Computed values

We ran rev-vdW-DF2 on trigonal NaInBr₄ [No. 156] (uniaxial [112̄0] strain of -1.5%, laterally clamped) (remark: doubtful: the gap is so narrow that the bands may be crossed or inverted) and found that its theoretical Eg^dir is 0.100 eV.
We ran LDA (VWN) on orthorhombic stannous oxide [No. 31] (+3.6% shear deformation between [001] and [100]) and found that its theoretical Eg^dir is 1.870 eV. In the lab, unstrained SnO (P4/nmm) shows a smallest direct gap of 2.5 eV.
When SnSi7 [Amm2] (-1% biaxial strain in the (001) plane) is calculated with PBEsol0, the theoretical Eg^dir is 1.603 eV.
When cubic hafnium dioxide [No. 225] is calculated with PBE0@PBE, the theoretical Eg^dir is 6.391 eV. Measurements on HfO2 (monoclinic, P21/c) find a smallest direct gap of 5.61 eV (powder, 300 K, diffuse reflectance).
When rhombohedral cadmium(II) chloride [No. 166] (+3% shear deformation between [11̄00] and [0001]) is calculated with HSE06@PBE, the theoretical Eg^dir is 4.974 eV. When unstrained CdCl2 (R-3m) is measured, the band gap is 6.4 eV (single crystal, near-normal-incidence reflectance).
We ran GW (G0W0 from PBE) on CH [P-3m1] (+4.5% shear strain between [11-20] and [1-100]) and found that its theoretical Eg^dir is 5.513 eV.
When wurtzite cuprous chloride ((0001)-plane biaxial strain: +1%) is calculated with PBEsol, the theoretical Eg^dir is 0.411 eV. Measurements on unstrained CuCl (F-43m) find a band gap of 3.4 eV (direct).
When monoclinic ordered Ge₀.₇₅Si₀.₂₅ [No. 8] is calculated with r2SCAN+rVV10, the theoretical Eg^dir is 0.227 eV.
We ran PBEsol on orthorhombic vanadia [No. 55] (under 10 GPa) and found that its theoretical Eg^dir is 0.566 eV. When V2O5 (Pmmn) at ambient pressure is measured, the smallest direct gap is 2.3 eV (powder, diffuse reflectance).
When tetragonal AgLi₃H₈N₄ [No. 82] ((001)-plane biaxial strain: -1.5%) is calculated with revPBE, the theoretical Eg^dir is 2.324 eV.
We ran HSE06@PBE on orthorhombic AlB₃N₄ [No. 44] (under 4.5 GPa) and found that its theoretical Eg^dir is 3.933 eV.
We ran GW (G0W0 from PBE) on t-zirconium oxide and found that its theoretical Eg^dir is 5.666 eV. Experimentally, ZrO2 (tetragonal, P42/nmc) has a smallest direct gap of 5.87 eV (film, nanostructure, 5 nm layers in Al2O3 nanolaminate, Al2O3 absorption subtracted, optical transmission and reflection).
When orthorhombic ordered Hf₀.₂₅Zr₀.₇₅O₂ [No. 25] ((100)-plane biaxial strain: +1.6%) is calculated with PBEsol, the theoretical Eg^dir is 4.152 eV.
We ran HSE03 on tetragonal LaOBiS₂ [No. 129] and found that its theoretical Eg^dir is 1.184 eV. Experimentally, it has a band gap of 1.1 eV (layered BiS2-type, ceramic, 300 K, ultraviolet photoemission).
When rhombohedral scandium aluminate [No. 148] (under 4.5 GPa) is calculated with HSE06, the theoretical Eg^dir is 6.590 eV.
We ran PBE0@PBE on cubic perovskite strontium zirconium oxide and found that its theoretical Eg^dir is 6.282 eV.